First-principles data

WC predicts that ZrPdSi [No. 62] has a theoretical bandgap of 0.00 eV.
DFT (PBEsol) gives Si2HfVN4 [R3m] a theoretical bandgap of 0.00 eV.
As measured, unstrained NbN (Fm-3m) has a band gap of 0 eV (a metal, no gap). HSE06 hybrid DFT gives WC-type niobium nitride (+4.5% shear strain between [0001] and [11-20]) a theoretical bandgap of 0.00 eV.
PBEsol+SOC predicts that L12 TiCo3 [No. 221] (-1.5% uniaxial strain along [111]) has a theoretical bandgap of 0.00 eV.
HSE06 hybrid DFT gives SrTiV2O8 [P-3] (on the lattice of SrGeV2O8) a theoretical bandgap of 4.28 eV.
HSE12 predicts that NbRu2Zn [Fm-3m] has a theoretical bandgap of 0.00 eV.
HSE06+D3 predicts that Bi3InS6 [R3m] (at 1.5 GPa) has a theoretical bandgap of 1.37 eV.
mBJ gives Cs2PdF3I [Amm2] a theoretical bandgap of 2.23 eV.
r2SCAN meta-GGA predicts that ZrTaMo4 [Cmmm] (+3.6% shear strain between [010] and [001]) has a theoretical bandgap of 0.00 eV.
BEEF-vdW predicts that Ca4Mn3Zn [Pmm2] (at 4.5 GPa) has a theoretical bandgap of 0.00 eV.
PBEsol+D3(BJ) gives ordered Mg0.125Cd0.125Hg0.5Zn0.25Te [No. 8] a theoretical bandgap of 0.17 eV.
In experiments on S (Fddd), the band gap is 2.6 eV (300 K). GW (G0W0@r²SCAN) gives S (sulfur) [No. 58] a theoretical bandgap of 3.65 eV.